DFT results

| compound | space group | experimental value | method | cell volume per atom [Å³/atom] |
|---|---|---|---|---|
| CaGeSCl | No. 164 | - | DFT (r2SCAN) | 26.2 |
| Hg6SiAs2Te2F6 | No. 156 | - | r2SCAN+rVV10 | 24.6 |
| alpha-GaO(OH) | - | volume 8.22 Å³/atom (293 K, diffraction) | HSEsol | 8.0 |
| RbScO2 | No. 194 | volume 14.63 Å³/atom (diffraction) | r2SCAN+rVV10 | 14.4 |
| V4SiSb2 | I4/mcm | - | DFT (r2SCAN) | 16.9 |
| DyNi4Si | Cmmm | - | DFT (r2SCAN) | 13.2 |
| KTa11B4Bi2 | No. 47 | - | DFT (r2SCAN) | 16.8 |
| Sc2TeSe2 | No. 43 | - | r2SCAN+rVV10 | 25.7 |
| Cr2GaGeC | No. 187 | - | DFT (LDA) | 11.9 |
| GdIn3Ga8F36 | No. 164 | - | PBE0 | 15.1 |
| Nd2MgAg2 | P4/mbm | - | DFT (r2SCAN) | 26.2 |
| InAlS2 | C2/c | - | hybrid DFT (HSE06) | 26.0 |
| Ge9As | No. 160 | - | r2SCAN+rVV10 | 22.6 |
| Pb2O3 | No. 14 | volume 15.28 Å³/atom (diffraction) | hybrid DFT (HSE06) | 15.6 |
| CaYSi2Te6 | No. 146 | - | r2SCAN+rVV10 | 32.5 |
| Tc6CoIr3 | No. 11 | - | DFT (r2SCAN) | 13.8 |
| Mg18Ni8CdInSb8Te12 | No. 6 | - | DFT (r2SCAN) | 22.7 |
| ScZr3O | No. 221 | - | DFT (r2SCAN) | 18.8 |
| ordered OsGa0.5Al1.5 | No. 38 | - | DFT (r2SCAN) | 13.8 |
| BaBAsO5 | No. 152 | BaBAsO5 (P31): volume 13.54 Å³/atom (diffraction) | hybrid DFT (HSE06) | 13.8 |
| orthorhombic Y2TiO5 | - | - | DFT (r2SCAN) | 13.4 |
| Sc5GeTa18S36 | P321 | - | r2SCAN+rVV10 | 18.6 |
| AgMg3GaTe5 | No. 21 | - | r2SCAN+rVV10 | 32.1 |
| GdSAt | No. 59 | - | r2SCAN+rVV10 | 36.4 |